[PBEsol] Pt2NiAl intermetallic in P4/mmm (remark: without LO-TO splitting): highest zone-center phonon = 286 cm⁻¹
[MACE-MPA-0 (machine-learned potential)] YGa4AlAs6 in P3m1 (remark: without LO-TO splitting): highest zone-center phonon = 315 cm⁻¹
[PBEsol] zirconium germanide ZrGe in Cmcm, on the lattice of ZrSi (remark: without LO-TO splitting): highest zone-center phonon = 284 cm⁻¹
[r2SCAN+D3(BJ)-ATM] TiSi3C4 in Pmm2, +1% biaxial strain in the (001) plane, other dimensions held (remark: without LO-TO splitting): highest zone-center phonon = 836 cm⁻¹
[SevenNet-0 (machine-learned potential)] Ti3SnCGe3 in P3m1 (remark: without LO-TO splitting): highest zone-center phonon = 747 cm⁻¹
[r2SCAN] LiHSe in Cc, -1.6% uniaxial strain along [001] (remark: without LO-TO splitting): highest zone-center phonon = 2365 cm⁻¹
[PBEsol] Sb2GeO5 in Cmc21 (remark: without LO-TO splitting): highest zone-center phonon = 855 cm⁻¹
[r2SCAN] B1 CdO, -2.25% biaxial strain in the (110) plane (remark: without LO-TO splitting): highest zone-center phonon = 326 cm⁻¹; vs expt.: unstrained CdO (rocksalt, Fm-3m): highest zone-centre phonon 262 cm⁻¹ (infrared measurements)
[GFN1-xTB (tight binding)] Ti4HfC4 in I4/m (remark: without LO-TO splitting): highest zone-center phonon = 543 cm⁻¹
[PBEsol] copper platinum fluoride CuPtF6 in R-3, -1% uniaxial strain along [0001] (remark: without LO-TO splitting): highest zone-center phonon = 559 cm⁻¹
[HSE12] Sc2SiSe in R-3m (remark: without LO-TO splitting): highest zone-center phonon = 355 cm⁻¹
[PBEsol] PbSnSi2O8 in P2/m (remark: without LO-TO splitting): highest zone-center phonon = 854 cm⁻¹